With vdW-DF3-opt2, we obtain for Nb2Se (No. 129) a ΔEf of -0.5 eV atom⁻¹.

Calculations on GaS2 (No. 2) with r²SCAN+rVV10 yield a ΔEf of -0.6 eV atom⁻¹.

With DFT-PBEsol, we obtain for MnP-type iridium monosilicide (No. 62) a ΔEf of -0.7 eV atom⁻¹. As measured, it has a formation enthalpy of -129 kJ/mol.

Calculations on TiSe5 (No. 63) with DFT-r2SCAN yield a ΔEf of -0.6 eV atom⁻¹.

Calculations on SmAuAs2 (Pnma) with DFT-r2SCAN yield a ΔEf of -0.9 eV atom⁻¹.

With DFT-r2SCAN, we obtain for Zr5Cu6 (No. 65) a ΔEf of -0.1 eV atom⁻¹.

With r²SCAN+rVV10, we obtain for ScRhP (Pnma) a ΔEf of -1.4 eV atom⁻¹.

Calculations on Y4BS3 (Cmmm) with DFT-PBEsol yield a ΔEf of -1.7 eV atom⁻¹.

Calculations on CaB2C6 (No. 42) with DFT-r2SCAN yield a ΔEf of -0.2 eV atom⁻¹.

With r²SCAN+rVV10, we obtain for InSnTe (No. 166) a ΔEf of -0.3 eV atom⁻¹.

With r²SCAN+U, we obtain for LiMo2O4 (No. 74) a ΔEf of -2.0 eV atom⁻¹.

Calculations on NbZn2Al (No. 123) with DFT-r2SCAN yield a ΔEf of -0.3 eV atom⁻¹.

With DFT-r2SCAN, we obtain for Mg2ZrIn3 (No. 123) a ΔEf of -0.2 eV atom⁻¹.

With DFT-r2SCAN, we obtain for Sr4V4O11 (No. 5) a ΔEf of -3.0 eV atom⁻¹.

With DFT-r2SCAN, we obtain for Zr5Zn4 (No. 139) a ΔEf of -0.3 eV atom⁻¹.

Calculations on Cr2B3 (No. 63) with DFT-r2SCAN yield a ΔEf of -0.4 eV atom⁻¹.

Calculations on AgAl2AsSe2 (No. 119) with r²SCAN+rVV10 yield a ΔEf of -0.7 eV atom⁻¹.

Calculations on Li4NiSb2O8 (No. 14) with r²SCAN+U yield a ΔEf of -1.8 eV atom⁻¹.

Calculations on SnSiO3 (No. 13) with r²SCAN+rVV10 yield a ΔEf of -2.4 eV atom⁻¹.

With DFT-HSE06, we obtain for potassium thioarsenite (K3AsS3) (No. 198) a ΔEf of -1.0 eV atom⁻¹.

Calculations on In6WO12 (No. 148) with DFT-HSE06 yield a ΔEf of -1.7 eV atom⁻¹.

Calculations on SrNiF4 (No. 36) with r²SCAN+U yield a ΔEf of -3.3 eV atom⁻¹.

With DFT-r2SCAN, we obtain for AcIn5 (P4/mmm) a ΔEf of -0.3 eV atom⁻¹.

With DFT-r2SCAN, we obtain for Y2MnSi2 (C2/m) a ΔEf of -0.8 eV atom⁻¹.

Calculations on AgMg2GaTe4 (I-42m) with r²SCAN+rVV10 yield a ΔEf of -0.7 eV atom⁻¹.

Calculations on Ba2GdReO6 (No. 225) with DFT-r2SCAN yield a ΔEf of -2.9 eV atom⁻¹.

Calculations on MgHgSi2P4 (No. 82) with DFT-HSE06 yield a ΔEf of -0.3 eV atom⁻¹.

With r²SCAN+U+rVV10, we obtain for α-manganese molybdate a ΔEf of -2.0 eV atom⁻¹. In experiments on it, the formation enthalpy is -1190 kJ/mol, or -2.06 eV/atom (298 K, thermochemical tables).

Calculations on RbAu4Sn4 (No. 137) with r²SCAN+rVV10 yield a ΔEf of -0.2 eV atom⁻¹.

Calculations on Mn3WO6 (R-3) with r²SCAN+U+rVV10 yield a ΔEf of -2.1 eV atom⁻¹.

With DFT-r2SCAN, we obtain for Ti6Sn2P (No. 189) a ΔEf of -0.7 eV atom⁻¹.

With DFT-r2SCAN, we obtain for SrAs2P (P-1) a ΔEf of -0.7 eV atom⁻¹.